Simulation summary

WMo2SnTe8 in Pm (at 4 GPa) was studied in rev-vdW-DF2, where its density of states within about 0.4 eV of the Fermi level equals 0.487 states/eV per atom.
Within LDA, Ru5Si3 in Pbam (-2.4% uniaxial strain along [001]) is found to have a density of states within about 0.4 eV of the Fermi level of 0.707 states/eV per atom, an energy relative to the unstrained cell of 7.774 meV/atom and a uniaxial stress, positive in tension of -8.054 GPa.
Within LDA, ZrNi6Si6 in P6/mmm (+1.5% axial strain along [0001] at fixed cross-section) is found to have a density of states within about 0.4 eV of the Fermi level of 0.586 states/eV per atom.
PbSiGe2 in P3m1 was studied in GGA-PBEsol, where its density of states within about 0.4 eV of the Fermi level equals 0.177 states/eV per atom.
Within LDA, InBP2 in P3m1 is found to have a density of states within about 0.4 eV of the Fermi level of 0.375 states/eV per atom.
Within GGA-PBEsol, Ti3MoN2 in Pc is found to have a density of states within about 0.4 eV of the Fermi level of 0.568 states/eV per atom and an energy relative to the Imm2 order of -12.62 meV/atom.
WZr2SnS8 in C2/m was studied in GGA-PBE, where its density of states within about 0.4 eV of the Fermi level equals 0.322 states/eV per atom.
MoReS3Se in Pm (+2% equibiaxial strain in (001)) was studied in r²SCAN, where its density of states within about 0.4 eV of the Fermi level equals 0.421 states/eV per atom.
Ti3Mo3C4Si2 in P3m1 (+0.8% equibiaxial strain in (0001)) was studied in GGA-PBE, where its density of states within about 0.4 eV of the Fermi level equals 0.493 states/eV per atom.
Within optB88-vdW, Pt4GeSi3 in Pmc21 (remark: doubtful: the average over energy may be far from the value at the Fermi level itself, and can even change the other way) is found to have a density of states within about 0.4 eV of the Fermi level of 0.258 states/eV per atom.
Ti3W3Al2C4 in P3m1 was studied in LDA (VWN), where its density of states within about 0.4 eV of the Fermi level equals 0.463 states/eV per atom.
VW2MoS8 in P-6m2 was studied in rVV10, where its density of states within about 0.4 eV of the Fermi level equals 0.154 states/eV per atom, its spin polarisation near the Fermi level equals -24.42 % and its largest spin moment on one atom equals 0.748 μB.
Zr5TiN6 in C2/m (+4.5% uniaxial strain along [001]) was studied in GGA-PBEsol, where its density of states within about 0.4 eV of the Fermi level equals 0.362 states/eV per atom, its energy relative to the unstrained cell equals 24.52 meV/atom and its uniaxial stress, positive in tension equals 15.38 GPa.
cerium(III) vanadate (CeVO4) in I41/amd (+0.8% equibiaxial strain in (100)) was studied in GGA-PBE (remark: doubtful), where its density of states within about 0.4 eV of the Fermi level equals 0.765 states/eV per atom and its spin polarisation near the Fermi level equals 86.07 %.
Within GGA-PBEsol, Sn5Si6 in C2/c (at 6 GPa) is found to have a density of states within about 0.4 eV of the Fermi level of 0.443 states/eV per atom.
zirconium(IV) telluride (ZrTe2) in Cmce was studied in LDA, where its density of states within about 0.4 eV of the Fermi level equals 0.338 states/eV per atom.
Within optB88-vdW, VReS4 in P-3m1 is found to have a density of states within about 0.4 eV of the Fermi level of 0.725 states/eV per atom, a spin polarisation near the Fermi level of -4.47 % and a largest spin moment on one atom of 0.377 μB.
Within LDA, Fe3Ni3O8 in Imm2 (+1.6% axial strain along [001] at fixed cross-section) (remark: doubtful) is found to have a density of states within about 0.4 eV of the Fermi level of 0.687 states/eV per atom, a spin polarisation near the Fermi level of -69.12 % and a largest spin moment on one atom of 3.305 μB.
Within r²SCAN, cinnabar-phase HgSe in P3121 is found to have a density of states within about 0.4 eV of the Fermi level of 0.338 states/eV per atom.
SnCdO2 in P4mm (on the lattice of SnZnO2) was studied in rev-vdW-DF2, where its density of states within about 0.4 eV of the Fermi level equals 0.309 states/eV per atom.
CaAgIn10 in P6/mmm was studied in GGA-PBEsol, where its density of states within about 0.4 eV of the Fermi level equals 0.474 states/eV per atom.
Within GGA-PBEsol, In6Se7 in P21/m (at 6 GPa) is found to have a density of states within about 0.4 eV of the Fermi level of 0.146 states/eV per atom.
manganese(III) orthophosphate (MnPO4) in Cmcm (+2% equibiaxial strain in (001)) was studied in r²SCAN, where its density of states within about 0.4 eV of the Fermi level equals 0.077 states/eV per atom, its spin polarisation near the Fermi level equals 100 % and its largest spin moment on one atom equals 3.767 μB.
Within GGA-PBE, Fe9Pt2Co in P4/mmm is found to have a density of states within about 0.4 eV of the Fermi level of 0.783 states/eV per atom, a spin polarisation near the Fermi level of -48.40 % and a largest spin moment on one atom of 2.833 μB.
Bi8Se3S in P3m1 was studied in PW91, where its density of states within about 0.4 eV of the Fermi level equals 0.449 states/eV per atom.
VSnTe4 in P2/m was studied in LDA, where its density of states within about 0.4 eV of the Fermi level equals 0.806 states/eV per atom and its largest spin moment on one atom equals 0.000 μB.
Within GGA-PBE, Ru2Rh3CoAl6 in Pmmm (uniaxial strain ∥ [001]: -1%) is found to have a density of states within about 0.4 eV of the Fermi level of 0.331 states/eV per atom, an energy relative to the unstrained cell of 1.202 meV/atom and a uniaxial stress, positive in tension of -2.909 GPa.
Zr2TiMoS8 in P2/m (-1% uniaxial strain along [100]) was studied in LDA, where its density of states within about 0.4 eV of the Fermi level equals 0.400 states/eV per atom.
Within GGA-PBE, Pt8In2Te in P4/mmm (-3% equibiaxial strain in (001)) is found to have a density of states within about 0.4 eV of the Fermi level of 0.456 states/eV per atom.
Within GGA-PBEsol, MnTe in Cmcm (-2.4% uniaxial strain along [010]) is found to have a density of states within about 0.4 eV of the Fermi level of 0.723 states/eV per atom, a largest spin moment on one atom of 3.434 μB, an energy relative to the unstrained cell of 2.655 meV/atom and a uniaxial stress, positive in tension of -1.518 GPa. In the lab, unstrained MnTe (NiAs type, P63/mmc) shows an ordered moment of 5 μB (for Mn).
Within vdW-DF-C09, MgCuO2 in P3m1 is found to have a density of states within about 0.4 eV of the Fermi level of 0.552 states/eV per atom.
Within PW91, Y166 (YMn6Sn6) in P6/mmm (uniaxial strain ∥ [0001]: -1.2%) is found to have a density of states within about 0.4 eV of the Fermi level of 0.592 states/eV per atom, a spin polarisation near the Fermi level of -17.07 % and a largest spin moment on one atom of 2.286 μB. When unstrained YMn6Sn6 (P6/mmm) is measured, the ordered moment is 1.95 μB (single crystal, for Mn, 1.5 K, single-crystal neutron diffraction).